{"formula": "VO2F", "sg": "P2_12_12_1", "xc": "r2SCAN+rVV10", "bulk modulus [GPa]": 44}
{"formula": "LaCuOSe", "sg": "P4/nmm", "xc": "an optimally tuned hybrid with spin-orbit coupling", "calculated band gap [eV]": 2.99, "lab value": "band gap = 2.8 eV (ZrCuSiAs type)"}
{"formula": "CsVB2O6", "sg": "Cmc21", "xc": "r2SCAN", "volume [Å³/atom]": 16.6}
{"formula": "Zr8O8TeSe3S4", "sg": "P4mm", "xc": "r2SCAN+rVV10", "bulk modulus [GPa]": 75}
{"formula": "Li10Ba5Ge4SiO20", "sg": "I-4", "xc": "r2SCAN", "bulk modulus [GPa]": 85}
{"formula": "NiB", "sg": "Cmcm", "case": "(111) surface, slab: large", "xc": "r2SCAN", "adsorption energy of N by r2SCAN [eV]": -0.72, "adsorption energy of O by r2SCAN [eV]": -0.53, "adsorption energy of N less that of O by r2SCAN [eV]": -0.19}
{"formula": "W2AlB4", "sg": "Immm", "xc": "r2SCAN", "volume [Å³/atom]": 9.5}
{"formula": "TiSn4Ge3O12", "sg": "R-3", "xc": "r2SCAN", "density [g/cm³]": 4.95, "energy above competing phases [meV/atom]": 22, "cohesive energy [eV/atom]": 5.04}
{"formula": "CsHf2OTe2", "sg": "P4/mmm", "xc": "r2SCAN+rVV10", "volume [Å³/atom]": 27.2}
{"formula": "LuCoSi", "sg": "P4/nmm", "xc": "r2SCAN", "bulk modulus [GPa]": 107}
{"formula": "SbO(AsO4)", "sg": "P2_1/c", "xc": "r2SCAN+rVV10", "volume [Å³/atom]": 12.9, "lab value": "SbO(AsO4) (P212121): volume = 14.04 Å³/atom (diffraction)"}
{"formula": "Lu2Be2SiO7", "sg": "P-421m", "xc": "r2SCAN", "electronic permittivity by r2SCAN": 3.43}
{"formula": "BaPtIn", "sg": "Pnma", "xc": "r2SCAN+rVV10", "shear modulus [GPa]": 20, "Young's modulus [GPa]": 53}
{"formula": "Na2Ti2SbO3(PO4)3", "sg": "P-1", "xc": "r2SCAN", "bulk modulus [GPa]": 97}
{"formula": "AgNpO4", "sg": "P21/c", "xc": "HSE06", "calculated least direct gap [eV]": 2.50}
{"formula": "LiCaMg3N3", "sg": "R3m", "xc": "r2SCAN+rVV10", "calculated band gap [eV]": 2.71}
{"formula": "(01-15)-oriented Mn3Co2As5 surface", "sg": "R-3m", "xc": "r2SCAN", "surface energy [J/m2]": 0.99}
{"formula": "Ca3Pd15Bi2", "sg": "P4/mmm", "xc": "r2SCAN", "formation energy [eV/atom]": -0.41}
{"formula": "Ta14Te7Se19", "sg": "R3", "xc": "r2SCAN+rVV10", "density [g/cm³]": 8.68, "cohesive energy [eV/atom]": 5.39, "states at Fermi level [per eV per atom]": 0.219}
{"formula": "CsHgBr3", "sg": "Pm-3m", "xc": "r2SCAN+rVV10", "bulk modulus [GPa]": 31}
{"formula": "SrRh2Ge2", "sg": "I4/mmm", "xc": "r2SCAN", "magnetic moment [μB/atom]": 0.00}
{"formula": "Y7H2O7F5", "sg": "R3", "xc": "an estimate of Ce³⁺'s light (r2SCAN+U ΔSCF and a learned potential's force constants)", "estimated Stokes shift of Ce³⁺ [eV]": 0.31, "estimated width of each of Ce³⁺'s two emission bands at 300 K [meV]": 296}
{"formula": "Cu16Cd8ThSi7Te32", "sg": "P-42m", "xc": "HSEsol", "calculated band gap [eV]": 1.29}
{"formula": "(01-15)-oriented Ti2Mo2Tc2Al surface", "sg": "R-3m", "xc": "r2SCAN", "work function [eV]": 3.67}
{"formula": "CdSiP2", "sg": "Pca2_1", "xc": "r2SCAN", "formation energy [eV/atom]": -0.29, "lab value": "CdSiP2 (I-42d): formation enthalpy = -108.8 kJ/mol"}
{"formula": "BaNbO3", "sg": "Cmcm", "xc": "r2SCAN+rVV10", "formation energy [eV/atom]": -3.15}
{"formula": "Ga2Ti4N3", "sg": "P-3m1", "xc": "r2SCAN", "volume [Å³/atom]": 11.9}
{"formula": "(11-20)-oriented Mg4ZnSe5 surface", "sg": "R3m", "xc": "r2SCAN+rVV10", "surface energy [J/m2]": 0.60}
{"formula": "Ag7Au11In2", "sg": "R-3m", "xc": "r2SCAN", "volume [Å³/atom]": 17.8}
{"formula": "GdSn23O47F", "sg": "Amm2", "xc": "r2SCAN", "bulk modulus [GPa]": 201}
{"formula": "(100)-oriented Cu6NbO8 surface", "sg": "I422", "xc": "r2SCAN", "adsorption energy of H by r2SCAN [eV]": -0.86}
{"formula": "BaBiCl5", "sg": "C2/c", "xc": "HSEsol", "formation energy [eV/atom]": -1.74}